Calculated properties

Calculations on Nd2O2(SO4) (C2/c) with HSE06 (remark: 4f levels left out) yield a calculated band-gap energy of 6.81 eV.
With HSE06, we obtain for CdZn3(CN2)4 (C2) a calculated band-gap energy of 4.42 eV.
Calculations on half-Heusler HfCoBi with r2SCAN+rVV10 yield a calculated band-gap energy of 1.14 eV.
Calculations on rhombohedral GdAlSiO (R-3m, No. 166) with HSE06 yield a calculated band-gap energy of 0.31 eV.
With r2SCAN, we obtain for hexagonal AlHf6N4 (P63/mmc, No. 194) a calculated band-gap energy of 0.00 eV.
Calculations on monoclinic TlBaPrSc2Se2S4 (Cc, No. 9) with HSE06 (remark: 4f levels left out) yield a calculated band-gap energy of 2.21 eV.
With r2SCAN+rVV10, we obtain for hexagonal Sm6Ni20As13 (P-6, No. 174) (remark: 4f levels left out) a calculated band-gap energy of 0.00 eV.
Calculations on rhombohedral ordered HgZr0.125Ti0.875O3 (R3, No. 146) with r2SCANh yield a calculated band-gap energy of 2.45 eV.
Calculations on rhombohedral CsTl3Sn4S6 (R3, No. 146) with r2SCAN+rVV10 yield a calculated band-gap energy of 1.32 eV.
With PBE0, we obtain for SrAlGeO3(BO3) (P-3) a calculated band-gap energy of 6.49 eV.
Calculations on monoclinic Ca2(O2)F2 (C2/c, No. 15) with HSE06 yield a calculated band-gap energy of 5.78 eV.
Calculations on tetragonal ReRu2GaGe4 (P-4n2, No. 118) with r2SCAN yield a calculated band-gap energy of 0.84 eV.
Calculations on ScAlTeO6 (P321) with HSE06 yield a calculated band-gap energy of 5.34 eV.
Calculations on paracostibite (cobalt antimony sulfide) with HSE06 yield a calculated band-gap energy of 1.31 eV. When it is measured, the band gap is 0.69 eV (polycrystal, Arrhenius slope of the intrinsic resistivity above 700 K).
With HSE06, we obtain for tetragonal LiHoS2 (P-421m, No. 113) (remark: 4f levels left out) a calculated band-gap energy of 3.19 eV.
With r2SCAN+U, we obtain for orthorhombic Pb2Mn2Si2O9 (Pca21, No. 29) a calculated band-gap energy of 1.74 eV.